PBEsol predicts that CsCd4Bi3 (P4/mmm) has a volume of 32 Å^3/atom. AM05 gives TiRuAl (Cmcm) a volume of 15 Å^3/atom. LDA predicts that Al2O3 (R-3) has a volume of 9 Å^3/atom. Measurements on Al2O3 (R-3c) find a volume of 8.47 Å³/atom (diffraction). WC gives BaCaMg6La4 (I4/mmm) a volume of 31 Å^3/atom. HSE12 predicts that Al4BP4Sb (R3m) (at 3 GPa) has a calculated energy gap of 0.0 eV. PET-OMat-S (machine-learned potential) predicts that Ga3AlSb3N (Pmm2) (remark: without LO-TO splitting) has a maximum zone-center phonon frequency (no LO-TO splitting) of 462 1/cm. WC predicts that NiSn (P6_3/mmc) has an electronic DOS in a window of about ±0.2 eV centered on the Fermi energy of 0.533 states/eV per atom and a mean Fermi speed of 6.840 10⁵ m/s. r2SCAN gives Rh (I4/mmm) a volume of 14 Å^3/atom. Measurements on Rh (Fm-3m) find a volume of 13.75 Å³/atom (diffraction). r2SCAN gives CaZn2P2 (P-3m1) (+4.5% uniaxial strain along [11-20]) a calculated energy gap of 0.6 eV. LDA gives VFeRhPt (Pmmm) (remark: doubtful) a net spin moment of 0.4 μ_B/atom. PBEsol predicts that Mg2LiGaS4 (I-42m) has a low-frequency dielectric constant of 7. B3LYP predicts that Al2NP (Pmc2_1) has a calculated energy gap of 2.0 eV. HSE06 predicts that Rb3ClBr2 (P-3m1) has a volume of 41 Å^3/atom. r2SCAN predicts that stannite-type Ag2ZnSnS4 (+1% biaxial strain parallel to (001)) has a lowest zone-centre optic mode frequency (negative when imaginary) of 44.99 1/cm. HSE06+D3(BJ) predicts that Sb4Se4TeS (P2/m) (-0.5% biaxial strain parallel to (001)) has a calculated smallest valence-to-conduction band gap at the same k-point of 0.163 eV, a strain energy of 0.396 meV atom⁻¹ and an average in-plane stress (σ_xx + σ_yy)/2 (tensile > 0) of -0.492 GPa. r2SCAN gives Ga3AlAs2Sb2 (Pmm2) (remark: without LO-TO splitting) a maximum zone-center phonon frequency (no LO-TO splitting) of 355 1/cm.